Calculations on monoclinic Sn2Si3C3 (space group Pm) ((100) plane strained biaxially by +1%, remaining dimensions unchanged) with DFT-r2SCAN yield an average nearest-neighbor distance of 1.974 Å, a minimum first-shell distance around Sn of 2.356 Å and a longest Sn–neighbour distance in the first coordination sphere of 3.409 Å.
Calculations on cubic MgHfIrAl (space group F-43m) with PET-OMat-S (machine-learned potential) yield a bulk modulus B of 148 GPa.
With BEEF-vdW, we obtain for monoclinic TaAg2In (space group P2/m) a density of states N(E) averaged over approximately EF ± 0.2 eV of 0.588 states/eV per atom and an average Fermi velocity of 3.626 10⁵ m/s.
With PET-MAD-S 1.6 (machine-learned potential), we obtain for monoclinic Zr2P2O (space group C2/m) ((100) plane strained biaxially by -2%) a lowest zone-center optical phonon frequency (negative if imaginary) of 101.2 cm⁻¹.
Calculations on monoclinic In2Te (space group C2/m) ((001) plane strained biaxially by -1.5%) with SOGGA yield a density of states N(E) averaged over approximately EF ± 0.2 eV of 0.353 states/eV per atom, an energy difference ΔE with respect to the unstrained lattice of 0.195 meV/atom and an average of the two in-plane principal stresses (tension taken as positive) of -0.309 GPa.
With DFT (LDA), we obtain for NaRh3B (space group P6/mmm) (remark: doubtful) a density of states N(E) averaged over approximately EF ± 0.2 eV of 1.015 states/eV per atom.
Calculations on YLuO3 (space group Pnma) (+1.5% biaxial strain in the (001) plane) with DFT-r2SCAN yield a mean atomic volume of 14 Å3/atom.
Calculations on chalcopyrite cadmium germanium arsenide (space group I-42d) (uniaxially strained by -3% along [110]) with B1WC yield a calculated band-gap energy of 0.5 eV. In experiments on unstrained CdGeAs2 (I-42d), the band gap is 0.57 eV.
With MACE-MPA-0 (machine-learned potential), we obtain for cubic Sr2ScNbO6 (space group Fm-3m) a lowest zone-center optical phonon frequency (negative if imaginary) of -151.0 cm⁻¹.
With LDA+SOC, we obtain for tetragonal Ti2Cd (space group I4/mmm) a density of states N(E) averaged over approximately EF ± 0.2 eV of 0.652 states/eV per atom and an average Fermi velocity of 3.006 10⁵ m/s.
Calculations on orthorhombic KRbMg2Ag2Te4 (space group C222) with PBEsol+D3(BJ) yield a calculated band-gap energy of 1.6 eV.
With DFT-HSE06, we obtain for rhombohedral YBiO3 (space group R3c) a mean atomic volume of 16 Å3/atom.
Calculations on tetragonal Ba2Sr2CuPdO4Se2 (space group I-4m2) with DFT-PBEsol yield a heat of formation of -1.8 eV/atom.
With DFT-PBEsol, we obtain for IrSb (space group P63/mmc) a bulk modulus B of 181 GPa.
With HSE03, we obtain for trigonal SrMgAg2Zn2 (space group P-3m1) a mean atomic volume of 23 Å3/atom.
Calculations on hexagonal BiTeF (space group P63mc) with SOGGA yield a mean atomic volume of 26 Å3/atom.
Calculations on triclinic Cu2ZnSnS3Se (space group P1) (uniaxially strained by +2% along [010]) with DFT-HSE06 yield a calculated Eg (direct) of 1.169 eV.
Calculations on D019 MoIr3 with DFT-r2SCAN yield a density of states N(E) averaged over approximately EF ± 0.2 eV of 0.572 states/eV per atom.
With M11-L, we obtain for cubic V3Mo (space group Fm-3m) a density of states N(E) averaged over approximately EF ± 0.2 eV of 1.377 states/eV per atom and an average Fermi velocity of 4.148 10⁵ m/s.
With DFT-PBEsol, we obtain for orthorhombic InGa2AlAs4 (space group Pmm2) a heat of formation of -0.3 eV/atom.
With SevenNet-0 (machine-learned potential), we obtain for tetragonal NbMoCr2C2 (space group P4mm) a mean atomic volume of 11 Å3/atom.
Calculations on rhombohedral boron nitride with DFT (LDA) yield a calculated Eg (direct) of 4.584 eV. In experiments on BN (hexagonal layered, P63/mmc), the smallest direct gap is 6.36 eV (film, 300 K, photocurrent excitation spectroscopy).
Calculations on rhombohedral InGa3AsSb3 (space group R3m) with OFR2 yield a density of states N(E) averaged over approximately EF ± 0.2 eV of 0.050 states/eV per atom.
Calculations on SrPbO2 (space group Pmc21) with AK13 yield a CBM effective mass of 0.43 m_e.